Computed values

| Compound | Symmetry | System | Method | Remark | Result | lab value |
|---|---|---|---|---|---|---|
| InGaSe₂Te | No. 8 | - | rev-vdW-DF2 | - | average volume per atom 28 Å³/atom | - |
| YSb | No. 123 | - | PBEsol | doubtful | average volume per atom 26 Å³/atom | YSb (Fm-3m): volume 29.28 Å³/atom (diffraction) |
| Ta₃Zr₂Fe₂ | No. 12 | (001) plane strained biaxially by +1.2% | HSE06 | - | computed E_g 0.0 eV | - |
| TiO₂ | No. 180 | relaxed from P3221 | Buckingham (force field) | - | average volume per atom 21 Å³/atom | TiO2 (P42/mnm): volume 10.40 Å³/atom (diffraction) |
| IrAl8 | I4/mmm | -1.5% biaxial strain in the (110) plane | HSE06 | - | average volume per atom 15 Å³/atom | - |
| LaZrSbO₆ | No. 149 | - | SevenNet-l3i5 (machine-learned potential) | - | G_VRH 50.07 GPa; E_Hill 132.1 GPa; elastic constant C11 233.6 GPa; elastic constant C12 119.6 GPa; elastic constant C13 83.64 GPa; elastic constant C33 129.2 GPa | - |
| NiCuAl₄ | No. 156 | (10-10) plane strained biaxially by -2% | EAM (force field) | - | strain-induced change in total energy 4.954 meV/atom; average in-plane stress (tensile positive) -2.666 GPa | - |
| NaCuSe | No. 194 | - | LDA | - | E_form -0.6 eV per atom | - |
| SbS | No. 164 | ε_biax = +1% in the (0001) plane, all other strains zero | PBEsol+D3 | doubtful: it relaxed to a cell whose proportions differ from the given one's by over 8% | strain-induced change in total energy 2.135 meV/atom; average in-plane stress (tensile positive) 1.361 GPa | - |
| H₄Pb₂CuO₄Br₂ | No. 99 | - | SCAN | doubtful: it includes the strain energy of another functional's geometry | E_form -1.1 eV per atom | - |
| MnNiZn₆ | No. 139 | external pressure of 3 GPa | r2SCAN | - | average volume per atom 13 Å³/atom | - |
| PdPt₄Ni₃ | No. 139 | - | EAM (force field) | - | average volume per atom 13 Å³/atom | - |